Computed values

- AuCa2N (No. 63): PET-OMat-S (machine-learned potential) volume per atom 20.2 Å³/atom [experiment: volume = 19.89 Å³/atom (diffraction)]
- Zn2CaCs2Se3S (No. 8): PET-OMAD-S+D3(BJ) (machine-learned potential) volume per atom 26.2 Å³/atom